crystal; space group; system; method; remark; result; experiment
tetragonal Al-V-Pd compound AlVPd2; P4/mmm, No. 123; -; HISS; -; "density of states N(E) averaged over approximately E_F ± 0.2 eV 0.434 states/eV per atom; mean carrier speed at the Fermi energy 4.120 10⁵ m/s"; -
monoclinic titanium niobium tantalum carbide (TiNbTa4C6); C2/m, No. 12; -; PBEsol; -; calculated energy gap 0.00 eV; -
LiPbAs; P4/nmm; -; PET-OMAD-S+D3(BJ) (machine-learned potential); without LO-TO splitting; highest phonon wavenumber at q = 0 (without LO–TO splitting) 345 cm⁻¹; -
monoclinic tantalum vanadium silicide (TaVSi2); P2/m, No. 10; -; PBEsol; -; "density of states N(E) averaged over approximately E_F ± 0.2 eV 0.611 states/eV per atom; mean carrier speed at the Fermi energy 4.961 10⁵ m/s; Voigt–Reuss–Hill shear modulus 77.96 GPa; VRH Young's modulus 205.3 GPa; isotropic Poisson ratio (VRH) 0.317; longitudinal wave speed c_L in a polycrystal 5.852 km/s"; -
cubic calcium gallium oxide (Ca4Ga6O13); I-43m, No. 217; -; HSE12s; -; average electron effective mass 0.43 m₀; -
tetragonal vanadium nickel silicide (VNi2Si2); I4/mmm, No. 139; with the lattice vectors of TaNi2Si2; PBEsol; -; lowest zone-center optical phonon frequency (negative if imaginary) 134.1 cm⁻¹; -
monoclinic ordered Hf0.5Ti0.5Te3; Pm, No. 6; -; rVV10; -; heat of formation -0.50 eV per atom; -
monoclinic CdHg2S5SeZn3; Cm, No. 8; -; HSE06; without LO-TO splitting; highest phonon wavenumber at q = 0 (without LO–TO splitting) 316 cm⁻¹; -
orthorhombic Ti-Ru-Al compound TiRu3Al2; Cmmm, No. 65; -; rev-vdW-DF2; -; calculated energy gap 0.00 eV; -
orthorhombic magnesium metastannate; Pnma, No. 62; -; r2SCAN0+SOC; -; average volume per atom 10.7 Å3/atom; -
Hf4NbVC6; C2/m; -; PBEsol; -; bulk elastic modulus 269 GPa; -
In3GaSbPAs2; Cm; -; r²SCAN; -; average volume per atom 27.9 Å3/atom; -
rhombohedral strontium hafnate; R-3c, No. 167; -; WC; -; heat of formation -3.57 eV per atom; SrHfO3 (Pnma): formation enthalpy -1784 kJ/mol (298 K, Kubaschewski's thermochemical tables)
tetragonal Ba2ClO3Sc; P4/nmm, No. 129; -; PBEsol; -; calculated energy gap 3.50 eV; -
alpha-lithium oxide; -; +1% uniaxial deformation along [001]; PBEsol; -; "strain energy per atom 0.334 meV/atom; longitudinal stress in uniaxial tension (+) or compression (−) 2.038 GPa"; -
triclinic GaOPSe2Te; P1, No. 1; -; HSE06; -; calculated energy gap 2.32 eV; -